Computed values

Within PET-MAD-S 1.6 (machine-learned potential), Sn5C3Ge2 (P3m1, trigonal) is found to have a stiffness matrix element C44 of 14.14 GPa, a Poisson's ratio (Voigt–Reuss–Hill average) of 0.293, a longitudinal sound speed in the polycrystalline material of 3.495 km s⁻¹, a transverse elastic wave velocity in the polycrystal of 1.892 km s⁻¹ and a Debye temperature from elastic constants of 227.9 K.
Co4InGe3 (R3) was studied in MACE-MPA-0 (machine-learned potential), where its stiffness matrix element C44 equals 57.05 GPa, its Poisson's ratio (Voigt–Reuss–Hill average) equals 0.309, its longitudinal sound speed in the polycrystalline material equals 4.985 km s⁻¹, its transverse elastic wave velocity in the polycrystal equals 2.618 km s⁻¹ and its Debye temperature from elastic constants equals 367.7 K.
Within PET-OMAD-S (machine-learned potential), Ga5PAs2Sb2 (R3m, rhombohedral) is found to have a stiffness matrix element C44 of 29.73 GPa, a Poisson's ratio (Voigt–Reuss–Hill average) of 0.262, a HV (empirical estimate) of 4.984 GPa, a longitudinal sound speed in the polycrystalline material of 4.409 km s⁻¹, a transverse elastic wave velocity in the polycrystal of 2.505 km s⁻¹ and a Debye temperature from elastic constants of 285.9 K.
InC (Fm-3m, cubic) was studied in DFT (PBEsol), where its stiffness matrix element C44 equals 57.10 GPa, its Poisson's ratio (Voigt–Reuss–Hill average) equals 0.305, its longitudinal sound speed in the polycrystalline material equals 5.428 km s⁻¹, its transverse elastic wave velocity in the polycrystal equals 2.877 km s⁻¹ and its Debye temperature from elastic constants equals 402.3 K.
rhombohedral germanium(II) telluride was studied in PET-MAD-S 1.6 (machine-learned potential), where its stiffness matrix element C44 equals 31.59 GPa, its Poisson's ratio (Voigt–Reuss–Hill average) equals 0.189, its longitudinal sound speed in the polycrystalline material equals 3.260 km s⁻¹, its transverse elastic wave velocity in the polycrystal equals 2.018 km s⁻¹ and its Debye temperature from elastic constants equals 218.6 K. Experiment gives it a Poisson's ratio of 0.25 (rhombohedral, ceramic, 300 K, derived from ultrasonic sound velocities), a longitudinal speed of sound of 3.3 km/s (polycrystal, resonant ultrasound spectroscopy), a transverse speed of sound of 1.959 km/s (rhombohedral, ceramic, 300 K, ultrasonic flaw detector) and a Debye temperature of 215.3 K (rhombohedral, ceramic, 300 K, from elastic constants, derived from ultrasonic sound velocities).
AlCuCoTi (P4mm, tetragonal) was studied in PET-OMat-S (machine-learned potential), where its stiffness matrix element C44 equals 85.25 GPa, its Poisson's ratio (Voigt–Reuss–Hill average) equals 0.315, its longitudinal sound speed in the polycrystalline material equals 5.863 km s⁻¹, its transverse elastic wave velocity in the polycrystal equals 3.047 km s⁻¹ and its Debye temperature from elastic constants equals 430.3 K.
Ge2CO2 (I-4m2, tetragonal) was studied in SevenNet-l3i5+D3(BJ) (machine-learned potential) (remark: doubtful: it relaxed to a cell whose proportions differ from the given one's by over 8%), where its stiffness matrix element C44 equals 5.50 GPa.
half-Heusler FeTaSb (F-43m, cubic) was studied in WC, where its stiffness matrix element C44 equals 80.17 GPa, its Poisson's ratio (Voigt–Reuss–Hill average) equals 0.284, its longitudinal sound speed in the polycrystalline material equals 5.212 km s⁻¹, its transverse elastic wave velocity in the polycrystal equals 2.860 km s⁻¹ and its Debye temperature from elastic constants equals 369.1 K.
Within SevenNet-0 (machine-learned potential), Ca2Hg3Sn (R-3m) is found to have a stiffness matrix element C44 of 6.93 GPa.
Within PET-OMat-S (machine-learned potential), SnInAg (P3m1, trigonal) is found to have a stiffness matrix element C44 of 12.66 GPa, a Poisson's ratio (Voigt–Reuss–Hill average) of 0.353, a longitudinal sound speed in the polycrystalline material of 2.849 km s⁻¹, a transverse elastic wave velocity in the polycrystal of 1.357 km s⁻¹ and a Debye temperature from elastic constants of 157.3 K.
Within DFT (r2SCAN), wurtzite InAs (P63mc) is found to have a stiffness matrix element C44 of 23.19 GPa, a Poisson's ratio (Voigt–Reuss–Hill average) of 0.288, a HV (empirical estimate) of 4.281 GPa, a longitudinal sound speed in the polycrystalline material of 4.149 km s⁻¹, a transverse elastic wave velocity in the polycrystal of 2.265 km s⁻¹ and a Debye temperature from elastic constants of 246.2 K. Experimentally, InAs (F-43m) has a Poisson's ratio of 0.3, a longitudinal speed of sound of 4.28 km/s and a transverse speed of sound of 2.35 km/s. Experimentally, InAs (sphalerite, F-43m) has a Debye temperature of 249 K. Experimentally, InAs (zincblende, F-43m) has a Knoop hardness of 374 kgf/mm² (25 g load).
Within PET-OMat-S (machine-learned potential), ZrLa2Ba (P-6m2, hexagonal) is found to have a stiffness matrix element C44 of 7.74 GPa, a Poisson's ratio (Voigt–Reuss–Hill average) of 0.343, a longitudinal sound speed in the polycrystalline material of 2.340 km s⁻¹, a transverse elastic wave velocity in the polycrystal of 1.143 km s⁻¹ and a Debye temperature from elastic constants of 115.5 K.
Ge2SSe (R-3m, rhombohedral) was studied in r2SCAN+rVV10, where its stiffness matrix element C44 equals 72.33 GPa, its Poisson's ratio (Voigt–Reuss–Hill average) equals 0.195, its longitudinal sound speed in the polycrystalline material equals 5.156 km s⁻¹, its transverse elastic wave velocity in the polycrystal equals 3.175 km s⁻¹ and its Debye temperature from elastic constants equals 380.6 K.
Within PET-OMat-S (machine-learned potential), VHfN2 (P-6m2, hexagonal) is found to have a stiffness matrix element C44 of 162.0 GPa, a Poisson's ratio (Voigt–Reuss–Hill average) of 0.219, a longitudinal sound speed in the polycrystalline material of 7.251 km s⁻¹, a transverse elastic wave velocity in the polycrystal of 4.351 km s⁻¹ and a Debye temperature from elastic constants of 661.0 K.
GaAl3Cu4O8 (P-3m1, trigonal) was studied in MACE-MPA-0 (machine-learned potential), where its stiffness matrix element C44 equals 36.30 GPa.
Within DFT (PBEsol), cubic zirconium(III) nitride is found to have a stiffness matrix element C44 of 121.8 GPa, a Poisson's ratio (Voigt–Reuss–Hill average) of 0.253, a longitudinal sound speed in the polycrystalline material of 8.079 km s⁻¹, a transverse elastic wave velocity in the polycrystal of 4.649 km s⁻¹ and a Debye temperature from elastic constants of 675.5 K. In the lab, it shows a C44 of 138 GPa (295 K, neutron scattering), a Poisson's ratio of 0.25 and a Debye temperature of 515 K (B1, calorimetric, computed per mole of metal atoms only, low-temperature specific heat).
HfMnO3 (R3c, rhombohedral) was studied in SevenNet-l3i5 (machine-learned potential), where its stiffness matrix element C44 equals 75.38 GPa, its Poisson's ratio (Voigt–Reuss–Hill average) equals 0.319, its longitudinal sound speed in the polycrystalline material equals 5.875 km s⁻¹, its transverse elastic wave velocity in the polycrystal equals 3.031 km s⁻¹ and its Debye temperature from elastic constants equals 437.1 K.
Fe17Sc2C3 (R-3m, rhombohedral) was studied in PET-OMat-S (machine-learned potential), where its stiffness matrix element C44 equals 57.82 GPa, its Poisson's ratio (Voigt–Reuss–Hill average) equals 0.275, its longitudinal sound speed in the polycrystalline material equals 5.620 km s⁻¹, its transverse elastic wave velocity in the polycrystal equals 3.129 km s⁻¹ and its Debye temperature from elastic constants equals 455.8 K.
Within PET-OMat-S (machine-learned potential), Pd9LaMg2 (R-3m, rhombohedral) is found to have a stiffness matrix element C44 of 16.67 GPa, a Poisson's ratio (Voigt–Reuss–Hill average) of 0.387, a longitudinal sound speed in the polycrystalline material of 4.224 km s⁻¹, a transverse elastic wave velocity in the polycrystal of 1.815 km s⁻¹ and a Debye temperature from elastic constants of 232.7 K.
Within DFT (LDA), AlTlPAs (P3m1, trigonal) is found to have a stiffness matrix element C44 of 25.26 GPa, a Poisson's ratio (Voigt–Reuss–Hill average) of 0.300, a longitudinal sound speed in the polycrystalline material of 4.327 km s⁻¹, a transverse elastic wave velocity in the polycrystal of 2.312 km s⁻¹ and a Debye temperature from elastic constants of 266.1 K.
Within PET-OMAD-S (machine-learned potential), NbMo3 (R-3m) is found to have a stiffness matrix element C44 of 97.86 GPa, a Poisson's ratio (Voigt–Reuss–Hill average) of 0.345, a longitudinal sound speed in the polycrystalline material of 5.848 km s⁻¹, a transverse elastic wave velocity in the polycrystal of 2.847 km s⁻¹ and a Debye temperature from elastic constants of 379.4 K.
Within PET-OMat-S (machine-learned potential), PbZnAg4Li2 (R-3m, rhombohedral) is found to have a stiffness matrix element C44 of 12.19 GPa.
Pb2MnFeO6 (P4/mmm) was studied in PET-OMat-S (machine-learned potential), where its stiffness matrix element C44 equals 85.77 GPa, its Poisson's ratio (Voigt–Reuss–Hill average) equals 0.267, its longitudinal sound speed in the polycrystalline material equals 5.138 km s⁻¹, its transverse elastic wave velocity in the polycrystal equals 2.898 km s⁻¹ and its Debye temperature from elastic constants equals 418.7 K.
PtCo3Si4 (R3, rhombohedral) was studied in GFN1-xTB (tight binding), where its stiffness matrix element C44 equals 57.70 GPa, its Poisson's ratio (Voigt–Reuss–Hill average) equals 0.346, its longitudinal sound speed in the polycrystalline material equals 5.176 km s⁻¹, its transverse elastic wave velocity in the polycrystal equals 2.512 km s⁻¹ and its Debye temperature from elastic constants equals 361.5 K.